Simulation summary

formula; symmetry; case; method; remark; result; observed
hafnium germanate (HfGeO4); No. 88; -; HISS; -; "calculated widest gap near the Fermi level 7.248 eV; calculated gap between filled and empty levels 7.248 eV"; -
tetragonal perovskite strontium hafnate; -; -; DD-r2SCANH; -; "calculated widest gap near the Fermi level 6.548 eV; calculated gap between filled and empty levels 6.548 eV"; SrHfO3 (cubic perovskite, Pm-3m): band gap = 6.1 eV
InAl3N4; No. 6; O on the N site (site 2 of 8), 1 in every 16 substituted; HSE12; -; "calculated widest gap near the Fermi level 1.915 eV; calculated gap between filled and empty levels 0.802 eV; net spin moment of the cell 1 μB; largest spin moment on one atom 0.112 μB"; -
bromine monochloride (BrCl); No. 63; neutral Br-site vacancy, 32-site supercell; HSE06+D3(BJ); -; "calculated widest gap near the Fermi level 2.606 eV; net spin moment of the cell 1 μB; largest spin moment on one atom 0.114 μB"; -
BaLaCuTe3; No. 62; -; GW (G0W0@r2SCAN); -; "calculated widest gap near the Fermi level 1.345 eV; calculated gap between filled and empty levels 1.345 eV"; -
rhombohedral BiAlO3; No. 161; -; DFT-HSE06; -; "calculated widest gap near the Fermi level 4.153 eV; calculated gap between filled and empty levels 4.153 eV"; -
HfSn2SiO8; No. 71; -; DFT-HSE06; -; "calculated widest gap near the Fermi level 4.020 eV; calculated gap between filled and empty levels 4.020 eV"; -
CaLa2HfO6; No. 14; Ag on the Ca site, 1 in every 4 substituted; DD-r2SCANH; -; "calculated widest gap near the Fermi level 3.600 eV; calculated gap between filled and empty levels 2.390 eV; net spin moment of the cell 1 μB; largest spin moment on one atom 0.535 μB"; -
rubidium chloride (RbCl); No. 160; -; DFT-HSE06; -; "calculated widest gap near the Fermi level 6.104 eV; calculated gap between filled and empty levels 6.104 eV"; RbCl (rock salt, Fm-3m): band gap = 8.5 eV (mostly low-temperature values)
Ba2LuInSe5; No. 4; neutral In-on-Lu antisite defect, 36-site supercell; DFT-HSE06; -; "calculated widest gap near the Fermi level 2.036 eV; calculated gap between filled and empty levels 2.036 eV"; -
Cu2CdGeTe4; No. 121; -; MVS; -; "calculated widest gap near the Fermi level 0.778 eV; calculated gap between filled and empty levels 0.778 eV"; -
Cd2Zn4S3Te3; No. 156; -; r2SCAN+rVV10; -; "calculated widest gap near the Fermi level 0.325 eV; calculated gap between filled and empty levels 0.325 eV"; -
silver mercury iodide (Ag2HgI4); No. 111; Cd on the Hg site, doped with 25% cadmium; DD-r2SCANH; -; "calculated widest gap near the Fermi level 2.913 eV; calculated gap between filled and empty levels 2.913 eV"; Ag2HgI4 (I-4): band gap = 2.45 eV (nanostructure, diffuse reflectance)
HgZnTe2; No. 1; -; mBJ; -; "calculated widest gap near the Fermi level 0.922 eV; calculated gap between filled and empty levels 0.922 eV"; -
CdZn2O3; No. 9; N on the O site (site 1 of 3), 1 in every 18 substituted; DD-RSH-CAM; -; "calculated widest gap near the Fermi level 2.390 eV; calculated gap between filled and empty levels 2.390 eV; net spin moment of the cell 1 μB; largest spin moment on one atom 0.647 μB"; -
InGa5Al2N8; P-4m2; neutral Al interstitial, 32-atom cell; DFT-PBEsol; -; "calculated widest gap near the Fermi level 1.321 eV; calculated gap between filled and empty levels 0.000 eV"; -
MgSn3Zn2O6; No. 25; neutral Sn-site vacancy (site 1 of 2), 24-site supercell; HSE06+D3; -; "calculated widest gap near the Fermi level 1.195 eV; calculated gap between filled and empty levels 0.338 eV"; -
Li2PdTeO6; No. 146; -; DFT-HSE06; -; "calculated widest gap near the Fermi level 3.685 eV; calculated gap between filled and empty levels 3.685 eV"; -
Cd7HgS7Se; No. 160; -; DFT-HSE06; -; "calculated widest gap near the Fermi level 1.090 eV; calculated gap between filled and empty levels 1.090 eV"; -
O1-nickel dioxide; -; -; PBEsol+SOC; -; "calculated widest gap near the Fermi level 0.749 eV; calculated gap between filled and empty levels 0.749 eV"; -
CdHgZn2Se4; No. 1; -; HISS; -; "calculated widest gap near the Fermi level 1.585 eV; calculated gap between filled and empty levels 1.585 eV"; -
scandium oxychloride (ScOCl); -; Te on the Cl site in a sheet, 1 in every 8 substituted; mTASK; -; "calculated widest gap near the Fermi level 1.799 eV; calculated gap between filled and empty levels 1.704 eV"; -
chalcopyrite cadmium germanium phosphide; No. 122; -; PBEsol+D3; -; "calculated widest gap near the Fermi level 0.875 eV; calculated gap between filled and empty levels 0.875 eV"; band gap = 1.8 eV (chalcopyrite, 298 K)
CaIn2TiO6; R3; neutral In-on-Ca antisite, 40-atom cell; DFT-HSE06; -; "calculated widest gap near the Fermi level 3.786 eV; calculated gap between filled and empty levels 0.000 eV"; -
Cu2Al2SSe3; C2; -; WC; -; "calculated widest gap near the Fermi level 1.065 eV; calculated gap between filled and empty levels 1.065 eV"; -
rock-salt PbSe; Fm-3m; N substituting for Se, 1 in 16; DFT-r2SCAN; -; "calculated widest gap near the Fermi level 0.532 eV; calculated gap between filled and empty levels 0.000 eV"; undoped PbSe (NaCl type, Fm-3m): band gap = 0.26 eV (at L)
HfZrS2Te2; -; Bi on the Te site (next to 2 Hf and 1 Zr) in a sheet, doped with 8.33% bismuth; DFT-r2SCAN; -; "calculated widest gap near the Fermi level 0.317 eV; calculated gap between filled and empty levels 0.000 eV"; -
K2NaRhH6; No. 164; neutral H-site vacancy, 30-site supercell; GW (G0W0@r2SCAN); doubtful; calculated widest gap near the Fermi level 2.603 eV; -
Na2H4NiSe2O10; No. 2; -; DFT-HSE06; -; "calculated widest gap near the Fermi level 5.362 eV; calculated gap between filled and empty levels 5.362 eV; largest spin moment on one atom 1.772 μB"; -
CuBiHfS4; No. 74; Zr on the Hf site, 1 in every 4 substituted; HISS; -; "calculated widest gap near the Fermi level 1.458 eV; calculated gap between filled and empty levels 1.458 eV"; -
CoFCl; -; neutral Co-site vacancy in a sheet, 36-site supercell; DFT-HSE06; doubtful; calculated widest gap near the Fermi level 0.898 eV; -
lithium sodium carbonate (NaLiCO3); No. 189; -; DFT-HSE06; -; "calculated widest gap near the Fermi level 6.212 eV; calculated gap between filled and empty levels 6.212 eV"; -